Simulation summary

r2SCAN+U run on NdMnO₄ (I4₁/amd) finished: atomic volume = 14.3 Å3/atom
r2SCAN run on BaNi₂Cu₃ (Cmcm) finished: ρ × λ = 18.0 10⁻¹⁶ Ω m², ρλ figure of merit along the optimum axis = 13.3 10⁻¹⁶ Ω m², ρλ along the worst axis = 35.0 10⁻¹⁶ Ω m², majority-minus-minority spin polarisation of the current = 0.00 %
r2SCAN run on hafnium(IV) nitride (Cmcm) finished: crystal density = 11.82 g cm⁻³, cohesive energy Ec = 7.32 eV atom⁻¹; vs experimental value: Hf3N4 (cubic (c-Hf3N4), I-43d): density = 13.06 g/cm³
r2SCAN+rVV10, with independent particles run on Ga2BiSb (I-42d) finished: thin-film extinction coefficient (k) at λ = 193 nm = 2.23, n_film(193 nm) = 0.79
HSE06 run on K₂PdP₂ (Cmcm) finished: calculated direct band gap = 2.06 eV, crystal density = 3.06 g cm⁻³, decomposition energy (negative if stable) = -100 meV per atom; vs experimental value: density = 3.142 g/cm³ (K2PdAs2 type, X-ray)
r2SCAN run on Sc2TcGe2 (P4/mbm) finished: total magnetic moment per atom = 0.00 μB/atom
Boltzmann equation in r2SCAN+rVV10, with S's mass set to 79 run on ordered Mg₀.₅Zn₀.₅Te₀.₅S₀.₅ (R3m), temperature: 300, grain: 20, mass of: S, mass: 79.0 finished: orientation-averaged phonon thermal conductivity at 300 K from the Boltzmann transport equation using r²SCAN and a modified mass for one element = 15.99 W/(m K), largest eigenvalue of κ_lat (r2SCAN, phonon BTE, T = 300 K, one element's mass altered) = 17.61 W/(m K), smallest principal component of the lattice thermal conductivity tensor at 300 K from the Boltzmann transport equation with r²SCAN and a modified mass for one element = 12.76 W/(m K), ratio of maximum to minimum directional lattice thermal conductivity at 300 K from the Boltzmann transport equation with r2SCAN and an altered atomic mass for one element = 1.38, mean phonon thermal conductivity of the isotopically pure crystal at 300 K from the Boltzmann transport equation in r2SCAN, with the mass of one element altered = 16.67 W/(m K), r²SCAN BTE mode-averaged phonon linewidth normalized by frequency at 300 K with mass substitution on one element = 0.88 %
r2SCAN run on Nb₅B₆ (Cmmm) finished: crystal density = 7.39 g cm⁻³, decomposition energy (negative if stable) = -1 meV per atom, cohesive energy Ec = 7.12 eV atom⁻¹, total DOS at the Fermi energy = 0.27 per eV per atom
r2SCAN run on LiScSi₂O₆ pyroxene (C2/c) finished: atomic volume = 11.0 Å3/atom; vs experimental value: volume = 11.02 Å³/atom (diffraction)
PBEsol run on CuAl₅ (P4/mmm) finished: electron-phonon-coupling-weighted log-average phonon energy = 21.3 meV, London magnetic penetration depth of the defect-free crystal = 24 nm, clean-limit coherence length = 2172 nm, electron–phonon coupling constant times mean square phonon energy = 300 meV²
r2SCAN run on tetragonal spinel cobalt manganite finished: crystal density = 5.18 g cm⁻³, decomposition energy (negative if stable) = -7 meV per atom, cohesive energy Ec = 5.06 eV atom⁻¹
r2SCAN+U with independent particles and HSE06's gap, where absorption reaches 1 per μm run on Ba₂NiUO₆ (Fm3̄m), gap: HSE06, wavelength: 218, thickness: 500 (remark: 0.94 eV above the gap) finished: absorption onset (α = 1 μm⁻¹) = 4.19 eV
r2SCAN+U run on MgMn₂(PO₄)₂ (P2₁/c), (100)-oriented surface finished: ionisation energy = 6.84 eV
r2SCAN run on Sc₅MgIn₂ (P4/mmm), (113)-oriented surface finished: surface energy per unit area = 1.26 J m-2
Boltzmann equation in r2SCAN, with Hg's mass set to 112.4 run on HgBeSe₂ (I4̄2d), temperature: 300, mass of: Hg, mass: 112.4 finished: off-diagonal share of the phonon thermal conductivity at 300 K from r2SCAN Boltzmann transport with one atomic species assigned a different mass = 7.00 %, Γ_4ph/Γ_total of heat-carrying phonons at 300 K (r2SCAN, BTE, mass of one element changed) = 25.0 %, phonon mean free path at 50% cumulative lattice thermal conductivity at 300 K (BTE, r2SCAN, one element's mass changed) = 80.3 nm, r2SCAN phonon thermal conductivity in the a direction at 300 K from Boltzmann transport theory with one element's mass artificially altered = 2.24 W/(m K), r2SCAN lattice thermal conductivity κ_lat in the b direction at 300 K from the Boltzmann transport equation with one element's mass altered = 2.24 W/(m K), r²SCAN Boltzmann transport lattice thermal conductivity κ_lat along c at 300 K with an artificial mass for one element = 1.95 W/(m K)
r2SCAN run on Ta2Ru (I4/mmm) finished: principal plasma energy ratio ħω_p,mid/ħω_p,max = 1, fraction of incident solar radiation absorbed by a flat surface = 40 %, visible light transmittance of a film 10 nm thick = 17 %, −ε′/ε″ (633 nm) = 0.00, optical reflectance for 633 nm light = 49 %, reflectance difference between polarizations at 633 nm = 8 points